DFT results

We ran revPBE on zircon-type HoVO4 and found that its C33 is 284 GPa, its C44 is 43.8 GPa and its C66 is 20.1 GPa. Measurements on HoVO4 (I41/amd) find a C33 of 310.5 GPa, a C44 of 48.5 GPa and a C66 of 16.1 GPa. We ran PBE+D3 on 1T-ZrS2 [P-3m1] and found that its ω_max(Γ) with LO-TO splitting is 344 cm^-1.